Within GFN1-xTB (tight binding), HfTi5C2N2 (C2) is found to have a Hill-averaged shear modulus GH of 69.21 GPa, a Young's modulus (Voigt–Reuss–Hill average) of 185.4 GPa, a Poisson's ratio (Voigt–Reuss–Hill average) of 0.340, a longitudinal acoustic velocity (polycrystalline average) of 6.546 km s⁻¹, a polycrystalline shear wave velocity of 3.225 km s⁻¹ and a Debye temperature from elastic constants of 474.5 K. As measured, unstrained ScAlO3 (Pnma) has a volume of 9.30 Å³/atom (293 K, diffraction). Within PBE, ScAlO3 perovskite (biaxially strained by -1.2% in the (001) plane) is found to have an atomic volume of 9.4 Å3/atom. In experiments on unstrained CuNbO3 (C2/m), the volume is 13.54 Å³/atom (diffraction). Within PBE, CuNbO3 (R-3c) (biaxially strained by -2% in the (0001) plane) is found to have an atomic volume of 11.1 Å3/atom. CaCo2O4 (Fd-3m) was studied in PBEsol+U, where its atomic volume equals 10.6 Å3/atom.